Within rVV10, C12H12N2S2 in P-1 (external pressure of 3 GPa) is found to have a cell volume per atom of 8.8 Å³/atom.
TaV2Ni6Hg3 in Cmmm was studied in DFT-HSE06, where its bulk modulus K equals 160 GPa.
Within GFN1-xTB (tight binding), Ga4AlBAs6 in P3m1 (biaxial ε_∥ = +1%, (11-20) plane) is found to have a strain energy per atom of 1.671 meV atom⁻¹ and an average of the two in-plane principal stresses (tension taken as positive) of 1.207 GPa.
Within rVV10, NbSSe in R3m is found to have a density of 5.257 g/cm³, a nearest-neighbor distance averaged over all atoms of 2.548 Å, a cell length a of 3.441 Å, a c of 37.69 Å and an average distance from the Nb site to its 6 nearest neighbors of 2.572 Å.
AgScS2 in P3m1 was studied in OFR2, where its cell volume per atom equals 20.4 Å³/atom.
Within GW (G0W0 from r2SCAN), MgBeMn2Te4 in Cm (remark: doubtful) is found to have a calculated energy band gap of 2.79 eV.
Within DFT-r2SCAN, VSe in Cmcm is found to have a calculated energy band gap of 1.02 eV.
Within rVV10, LiAuF2 in R-3m is found to have a m_e* of 1.06 m_e.
Within DFT-PBEsol, V3PdCu in I4mm (biaxial ε_∥ = -3%, (001) plane) is found to have a cell volume per atom of 12.7 Å³/atom.
In experiments on unstrained CdSe (P63mc), the volume is 28.05 Å³/atom (diffraction). Within DFT-HSE06, zinc-blende CdSe in F-43m (+1.6% biaxial strain in the (110) plane) is found to have a cell volume per atom of 29.5 Å³/atom.
CdZn5S6 in R3 (uniaxial strain ∥ [11-20]: +4.5%) was studied in DFT-r2SCAN, where its harmonic average of the effective mass of holes over crystal directions equals 0.485 m_e, its strain energy per atom equals 10.73 meV atom⁻¹ and its axial stress under uniaxial loading (tensile positive) equals 3.862 GPa.
Sc5Ge3 in P63/mcm (+3% equibiaxial strain in (0001), other strain components zero) was studied in DFT-PBEsol (remark: doubtful: the average over energy may be far from the value at the Fermi level itself, and can even change the other way), where its density of states N(E) averaged over approximately E_F ± 0.4 eV equals 0.753 states/eV per atom.
Ba2LaNbO6 in C2/m was studied in TM, where its calculated energy band gap equals 3.20 eV.
PtCo5 in P-62m was studied in DFT-PBEsol, where its calculated energy band gap equals 0.00 eV.
As measured, unstrained Ir (fcc, Fm-3m) has a band gap of 0 eV (a metal, no gap). Within DFT-r2SCAN, Ir (biaxial ε_∥ = +1.5%, (110) plane) is found to have a calculated energy band gap of 0.00 eV.
NbPdAg in I4mm was studied in rSCAN, where its cell volume per atom equals 16.6 Å³/atom.
Experiment gives C4H12CuN2O4 (P21/c) at ambient pressure a volume of 8.71 Å³/atom (295 K, diffraction). Within HSE06+D3, C4H12CuN2O4 in P21/c (external pressure of 1 GPa) is found to have a cell volume per atom of 7.9 Å³/atom.
Hf3TaS2Te5Se in Pm (biaxial ε_∥ = +3%, (010) plane) was studied in r2SCAN+D3(BJ), where its distance from Ta to its farthest first-shell neighbor equals 2.875 Å and its out-of-plane strain normal to (010) equals -0.919 %.
güggenite (MgCu2O3) (uniaxial strain ∥ [100]: +0.5%) was studied in DFT-r2SCAN (remark: doubtful: the average over energy may be far from the value at the Fermi level itself, and can even change the other way), where its density of states N(E) averaged over approximately E_F ± 0.4 eV equals 0.351 states/eV per atom.
Within DFT-PBEsol, Ni2AgCu5 in Pmm2 is found to have a cell volume per atom of 11.7 Å³/atom.
V4W5 in C2/m was studied in DFT-r2SCAN, where its cell volume per atom equals 14.7 Å³/atom.
Within vdW-DF, CsBrCl2 in P63/mmc (biaxial ε_∥ = +2%, (0001) plane) is found to have a cell volume per atom of 52.4 Å³/atom.
Ti2Ta2Se7Te in Pm was studied in TM, where its density of states N(E) averaged over approximately E_F ± 0.4 eV equals 0.453 states/eV per atom.
Al3GaBP5 in Cm (-1% uniaxial strain along [001]) was studied in DFT-HSE06, where its cell volume per atom equals 18.4 Å³/atom.